Within DFT-PBEsol, Li4I3Br (space group Pm-3m, #221) is found to have a cell volume per atom of 24.4 Å³ per atom.
Within DFT (r2SCAN), SnAg2 (space group R-3m, #166) is found to have a cell volume per atom of 20.2 Å³ per atom.
Within Tersoff (force field), zinc-blende SiGe (under 2 GPa pressure) is found to have a cell volume per atom of 20.8 Å³ per atom.
AuLaGe (space group P6_3mc, #186) ((0001) in-plane biaxial strain of -0.75%) was studied in DFT (r2SCAN), where its cell volume per atom equals 23.8 Å³ per atom. As measured, unstrained AuLaGe (P63mc) has a volume of 23.45 Å³/atom (diffraction).
Within optB86b-vdW, Ge2Si (space group I4_1/amd, #141) ((001) in-plane biaxial strain of +1%) is found to have a cell volume per atom of 22.8 Å³ per atom.
zinc-blende AlAs (space group F-43m) was studied in DFT-PBE, where its cell volume per atom equals 23.6 Å³ per atom. In the lab, it shows a volume of 22.67 Å³/atom (diffraction).
α-B6O ((0001) in-plane biaxial strain of -3%) was studied in DFT-PBEsol, where its cell volume per atom equals 6.9 Å³ per atom. In experiments on unstrained B6O (R-3m), the volume is 7.34 Å³/atom (diffraction).
hcp Ru (space group P63/mmc) (at 6 GPa) was studied in DFT (r2SCAN), where its cell volume per atom equals 13.3 Å³ per atom. Experiment gives Ru (P63/mmc) at ambient pressure a volume of 13.55 Å³/atom (diffraction).
Within DFT (LDA), zinc-blende CdTe (space group F-43m) is found to have a cell volume per atom of 32.6 Å³ per atom. In the lab, it shows a volume of 34.01 Å³/atom (diffraction).
Within DFT-PBE, Sn2CuNi (space group P-3m1, #164) is found to have a cell volume per atom of 18.3 Å³ per atom.
AlN ((0001) in-plane biaxial strain of +2%) was studied in MEAM (force field), where its cell volume per atom equals 10.6 Å³ per atom. Measurements on unstrained AlN (P63mc) find a volume of 10.43 Å³/atom (diffraction).
Within rigid-ion Morse (force field), ZnMg3O4 (space group P4/mmm, #123) ((001) in-plane biaxial strain of -0.8%) is found to have a cell volume per atom of 9.3 Å³ per atom.
Within PBEsol+D3, BeTe (space group F-43m, #216) ((001) in-plane biaxial strain of +0.8%) is found to have a cell volume per atom of 21.9 Å³ per atom.
Ti3Sb (space group P6_3/mmc, #194) was studied in PET-OMat-S (machine-learned potential), where its cell volume per atom equals 17.9 Å³ per atom. As measured, Ti3Sb (Pm-3n) has a volume of 17.76 Å³/atom (diffraction).
Within RPBE, hcp Mg (space group P6_3/mmc, #194) is found to have a cell volume per atom of 23.6 Å³ per atom. As measured, it has a volume of 23.79 Å³/atom (diffraction).
fluorite-type Ga2Pt (space group Fm-3m, #225) was studied in DFT-PBEsol, where its cell volume per atom equals 17.3 Å³ per atom. As measured, it has a volume of 17.21 Å³/atom (diffraction).
Within PET-OMat-S (machine-learned potential), fluorite-type VH2 is found to have a cell volume per atom of 6.2 Å³ per atom. In experiments on it, the volume is 6.49 Å³/atom (diffraction).
GaBP2 (space group P-4m2, #115) ((001) in-plane biaxial strain of +3%) was studied in SevenNet-l3i5 (machine-learned potential), where its cell volume per atom equals 15.5 Å³ per atom.
Within DFT-PBEsol, CaSi2Ge2 (space group P-3m1, #164) is found to have a cell volume per atom of 20.7 Å³ per atom.
Within GFN1-xTB (tight binding), Al3InP4 (space group P-43m) is found to have a cell volume per atom of 22.7 Å³ per atom.
Nb3Ta2 (space group R-3m, #166) was studied in DFT (r2SCAN), where its cell volume per atom equals 18.0 Å³ per atom.
Within PET-MAD-S 1.6 (machine-learned potential), 3C-SiC (under 10 GPa pressure) is found to have a cell volume per atom of 9.9 Å³ per atom. As measured, SiC (F-43m) at ambient pressure has a volume of 10.35 Å³/atom (diffraction).
Within revPBE, Sn2CuAu (space group P-3m1, #164) is found to have a cell volume per atom of 22.2 Å³ per atom.
rutile SnO2 (space group P42/mnm) (at 8 GPa) was studied in LAK, where its cell volume per atom equals 11.8 Å³ per atom. Experiment gives SnO2 (P42/mnm) at ambient pressure a volume of 11.91 Å³/atom (diffraction).
Within DFT-PBEsol, Pb (space group Fm-3m, #225) is found to have a cell volume per atom of 30.0 Å³ per atom. In experiments on it, the volume is 30.32 Å³/atom (diffraction).
Li8SeS3 (space group Pm-3m, #221) was studied in DFT-PBEsol, where its cell volume per atom equals 15.7 Å³ per atom.
wurtzite MgO was studied in DFT-PBEsol, where its cell volume per atom equals 11.8 Å³ per atom. Experimentally, MgO (Fm-3m) has a volume of 9.34 Å³/atom (diffraction).
B2 CoAl (space group Pm-3m) (+1.5% biaxial strain in the (111) plane) was studied in DFT (LDA), where its cell volume per atom equals 11.1 Å³ per atom.
WNb3 (space group Fm-3m, #225) was studied in PET-OMAD-S (machine-learned potential), where its cell volume per atom equals 17.0 Å³ per atom.
ZnGeN2 (space group R-3m, #166) was studied in MACE-MPA-0 (machine-learned potential), where its cell volume per atom equals 10.1 Å³ per atom. When ZnGeN2 (Pna21) is measured, the volume is 11.40 Å³/atom (diffraction).
Within PBE+D3(BJ), rock-salt BaTe (space group Fm-3m) (+2% biaxial strain in the (110) plane) is found to have a cell volume per atom of 43.6 Å³ per atom. Measurements on unstrained BaTe (Fm-3m) find a volume of 42.62 Å³/atom (diffraction).
alpha-B (space group R-3m, #166) was studied in PET-MAD-S 1.6 (machine-learned potential), where its cell volume per atom equals 7.1 Å³ per atom. As measured, it has a volume of 7.32 Å³/atom (diffraction).